Computed values

Within PBEsol, WNb3 (space group #225) is found to have a N(E) within ~0.4 eV of E_F of 0.999 states/eV per atom, an arithmetic mean of the Voigt and Reuss shear moduli of 47.59 GPa, an isotropic Young's modulus in the Voigt–Reuss–Hill (VRH) scheme of 133.0 GPa, a Γ-point frequency of the computational cell's topmost phonon branch of 237.9 1/cm, a mixing enthalpy (reference states: Nb and W, both in space group Im-3m) of -31.12 meV/atom and a Poisson's ratio (Voigt–Reuss–Hill average) of 0.397.
Within PBEsol, ZnCdMgS3 (space group #156) is found to have a m_e* of 0.18 m₀.
B2 CuSc (space group #221) (lattice parameters set to ScPt values) was studied in PBEsol, where its N(E) within ~0.2 eV of E_F equals 0.689 states/eV per atom, its direction-averaged Drude plasma frequency equals 5.094 eV and its product of resistivity and electron mean free path, averaged over directions equals 9.908 10⁻¹⁶ Ω m².
AlInN2 (space group #156) was studied in PBEsol on HSE06 bands+SOC, where its basal-plane hole mobility at 300 K equals 44.15 cm²/(V s), its c-axis μ_p at 300 K equals 15.37 cm²/(V s), its mean mobility of holes parallel to the strained plane at 300 K equals 29.76 cm²/(V s) and its μ_h (300 K, perpendicular to the strained plane) equals 44.15 cm²/(V s).
Within LDA, HgMgS2 (space group #115) (remark: without LO-TO splitting) is found to have a highest phonon wavenumber at q = 0 (without LO–TO splitting) of 359 1/cm.
cubic indium monoarsenide (space group #216) (under an applied pressure of 3 GPa) was studied in SCAN, where its volume equals 26.9 Å^3/atom. As measured, InAs (F-43m) at ambient pressure has a volume of 27.79 Å³/atom (diffraction).
rutile tin(IV) oxide (space group #136) ((001) plane strained biaxially by -1.6%) was studied in PBE+rVV10L, where its calculated minimum direct band gap equals 1.064 eV. Experiment gives unstrained SnO2 (rutile, P42/mnm) a band gap of 3.8 eV (powder, UV-vis-NIR diffuse reflectance).
Within PBEsol, rock-salt barium monosulfide ((001) plane strained biaxially by +1%) is found to have a volume of 32.4 Å^3/atom. In experiments on unstrained BaS (Fm-3m), the volume is 32.58 Å³/atom (diffraction).